* NiCaGeH (space group No. 129), wavelength: 633, thickness: 10: PBEsol, from the optical spectrum conduction-electron plasma energy 4.38 eV
* InOI (space group No. 29): vdW-DF3-opt2 atomic volume 28 Å3/atom
* K2HfB2O6 (space group No. 11): DFT (r2SCAN) magnetic moment per atom 0.0 μB per atom
* Sn2PbSeI4 (space group No. 140): r²SCAN+rVV10 formation energy from the elements -0.5 eV atom⁻¹
* L12 SnNi3 (space group No. 221): DFT-PBE density ρ 9.40 g/cm³, E_compound − E_competing phases -18 meV/atom, cohesion energy 4.54 eV atom⁻¹, density of states at the Fermi energy 0.53 per eV per atom
* FeRh2Zn (space group Fm-3m): phonons alone in PBEsol, with the spins held in order, at 300 K electron-phonon resistivity ρe-ph at T = 300 K 7.79 micro-ohm cm, electron mean free path due to electron-phonon scattering at 300 K 21.3 nm
* La2CuAgI (space group P-6m2): r²SCAN+rVV10 density ρ 6.60 g/cm³, E_compound − E_competing phases 51 meV/atom, cohesion energy 4.07 eV atom⁻¹, density of states at the Fermi energy 0.75 per eV per atom
* Ga3La5 (space group No. 140): DFT (r2SCAN) atomic volume 30 Å3/atom [measured: Ga3La5 (P4/ncc): volume 30.02 Å³/atom (diffraction)]